Simulation summary

ordered Hf0.5Zr0.5N in Pmmn, #59, (100) face, 7.9 Å film
functional: PET-OMAD-S (machine-learned potential)
E_surf: 2.5 J/m2

VMoC in I-4m2, (100) surface, 6.2 Å film
functional: DFT (LDA)
remark: doubtful: it includes the strain energy of another functional's geometry
E_surf: 2.7 J/m2

ordered Nb0.5Ta0.5Mo in Fm-3m, #225
functional: DFT (LDA)
density of states within about 0.2 eV of the Fermi energy: 0.591 states/eV per atom

InAl2P2As in Imm2, neutral As vacancy, 30-atom cell
functional: DFT-PBEsol
remark: doubtful: the moment doesn't fit the electron count, so bands are partly filled on this k-mesh
total spin moment per cell: 0.556 Bohr magnetons
largest local spin magnetic moment μ_spin: 0.034 Bohr magnetons

ordered In0.6Ga0.2Al0.2P in R3m, #160, (11-20) face, 6.1 Å film
functional: DFT-PBEsol
electron affinity: 4.8 eV

W3MoSi8 in Immm, (010) surface, 11.7 Å film
functional: DFT-PBEsol
E_surf: 2.8 J/m2

L12 LaPd3 in Pm-3m
functional: optB88-vdW
ΔE_f: -0.8 eV/atom

TiNbN2 in P-6m2
functional: PW91
remark: doubtful: it includes the strain energy of another functional's geometry
ΔE_f: -1.6 eV/atom

ordered InP0.75As0.25 in I2_12_12_1, #24
functional: PET-MAD-S 1.6+D3(BJ) (machine-learned potential)
compression modulus: 64 GPa

HfZrNbN3 in C2, #5, tantalum incorporated on the zirconium sublattice, 1 in 5
functional: PET-MAD-S 1.6 (machine-learned potential)
ΔE_sub: 1.6 eV

ordered In0.5Al0.5P0.5As0.5 in R3m, #160
functional: DFT-PBE
ΔE_f: -0.4 eV/atom

ordered BiBr1.5I1.5 in Cm, #8, 2D form, 1 layer
functional: MACE-MPA-0+D3(BJ) (machine-learned potential)
ΔE_f: -0.9 eV/atom

La2O3 in C2/m, Cl substituting for O (4-fold site), under -2.4% of biaxial strain in the (10-10) plane, 1 in 24
functional: DFT-r2SCAN
remark: doubtful: it includes the strain energy of another functional's geometry
ΔE_sub: 4.5 eV

3R-CaSi2 in R-3m, (10-11) surface, 6.5 Å film
functional: DFT-r2SCAN
density of states within about 0.2 eV of the Fermi energy: 0.406 states/eV per atom

zinc-blende GaSb in F-43m, (110) surface, 6.6 Å film
functional: DFT-HSE06
calculated electronic band gap: 0.6 eV
experiment: bulk GaSb (F-43m): band gap 0.8 eV (80 K, optical absorption edge)

Bi2O2Se in I4/mmm, #139, (100) face, 7.7 Å film
functional: DFT-PBEsol
E_surf: 0.6 J/m2

WMoS3O in Amm2, #38
functional: DFT-PBEsol
remark: doubtful: the cell and its end members may not have kept one structure
mixing energy relative to WMoO4 and WMoS4 in the Cmmm structure: 96.11 meV/atom

ordered In0.25Ga0.5Al0.25P in R3m, #160, neutral aluminum self-interstitial, 32-atom cell
functional: DFT-PBEsol
greatest distance moved by any host atom: 2.505 Å

β-Sn-type InSb, (100) face, 14.5 Å film
functional: PBE+D3(BJ)
calculated electronic band gap: 0.0 eV
experiment: bulk InSb (zincblende, F-43m): band gap 0.17 eV (300 K)

NbMo3S8 in Pmm2, #25, phosphorus incorporated on the sulfur sublattice (site 3 of 4), 3.12% P
functional: DFT-r2SCAN
remark: doubtful
density of states within about 0.4 eV of the Fermi energy: 0.275 states/eV per atom

InSbSTe2 in R3m, #160
functional: HSE06@PBE
calculated electronic band gap: 0.5 eV

alpha-As2Te3, (100) face, 7.0 Å film
functional: DFT-PBE
E_surf: 0.0 J/m2

Sb4S3Te3 in C2/m, (010) surface, 8.1 Å film
functional: DFT-r2SCAN
electron affinity: 4.0 eV

ordered Sn0.5Ge0.5S0.5Se0.5 in R3m, #160
functional: PET-MAD-S 1.6 (machine-learned potential)
remark: doubtful: it relaxed to a cell whose proportions differ from the given one's by over 8%
softest optical mode frequency at q = 0 (negative if unstable): 58.03 cm⁻¹

InSbSe3 in R3m, sheet, 1 layer
functional: DFT (LDA)
remark: doubtful
electron affinity: 5.2 eV

LaSbO4 in Pbcn
functional: DFT-PBEsol
calculated smallest direct gap: 3.103 eV

Fe2CoAu in Pmmm
functional: DFT-PBE
ΔE_f: 0.1 eV/atom

Al2Cu, (001) film, about 13 Å thick ({111} on the underlying cubic axes), with Rh for the outermost Cu
functional: optB86b-vdW
vacuum work function: 4.6 eV

ordered Si0.5Ge0.5 in P3m1, #156, (11-20) face, 4.0 Å film, hydrogen-capped
functional: DFT-PBE
ionization energy: 5.0 eV

ordered AlSb0.75As0.25 in P-43m, #215
functional: revPBE
harmonic mean of the directional hole effective masses: 0.173 m0

NiAs-type PtSb in P6_3/mmc, #194, (10-10) face, 7.3 Å film
functional: WC
vacuum work function: 4.6 eV

Sc3GaO6 in R3
functional: DFT-PBEsol
total (electronic + ionic) dielectric constant: 19